DFT results

* Ti6Rh7Al16 [Fm-3m], Hf substituting for Ti, 1 in 6: DFT (r2SCAN) cell length a 12.07 angstrom, average of the 16 shortest interatomic distances from the doping site 3.058 angstrom, relative change in volume per atom 0.695 %
* CrCaF$_5$ [C2/c]: DFT (r2SCAN) average volume per atom 14.2 Å³ per atom [experiment: volume = 14.11 Å³/atom (diffraction)]
* Ca$_2$CdAsBi [Cmc2$_1$], (110) surface plane, 8.6 Å slab: DFT (LDA) specific surface energy 0.90 J/m²
* MoHfO$_4$ [Cmmm], (100) surface plane, 10.0 Å slab: DFT (PBEsol) electron work function 4.79 eV
* Al$_2$CuPt$_2$FeTi$_2$ [P$\bar{4}$m2], Ag$_\text{Cu}$ center, site fraction 1/4: DFT (r2SCAN) cell length a 4.312 angstrom, unit-cell parameter c 6.159 angstrom, average of the 8 shortest interatomic distances from the doping site 2.709 angstrom, relative change in volume per atom 1.244 %
* Sc$_4$PS$_4$ [I4/m], (110) surface plane, 11.5 Å slab: DFT (PBEsol) D(E) averaged from about 0.2 eV below to about 0.2 eV above E$_F$ 0.247 states/eV per atom
* AgPd$_2$Se$_4$ [I4$_1$/amd], Au$_\text{Ag}$ center, site fraction 1/4: v2-sregTM D(E) averaged from about 0.4 eV below to about 0.4 eV above E$_F$ 0.481 states/eV per atom
* Pt$_4$Co$_3$W$_2$ [C2/m], (100) surface plane, 12.1 Å slab: DFT (PBEsol) total magnetic moment per atom 0.25 μB/atom
* Pd$_2$Te [I4/mmm]: PET-MAD-S 1.6 (machine-learned potential) average volume per atom 18.0 Å³ per atom
* ordered Sn$_{0.75}$Ge$_{0.25}$Te$_{0.125}$Se$_{0.875}$ [I4/mmm]: DFT (r2SCAN) heat of formation -0.30 eV atom⁻¹
* Cu$_6$Ba$_3$Si$_2$Ge [C2/m]: SevenNet-l3i5 (machine-learned potential) heat of formation -0.29 eV atom⁻¹
* Mg5PdAl [P4/mmm]: LAK D(E) averaged from about 0.4 eV below to about 0.4 eV above E$_F$ 0.331 states/eV per atom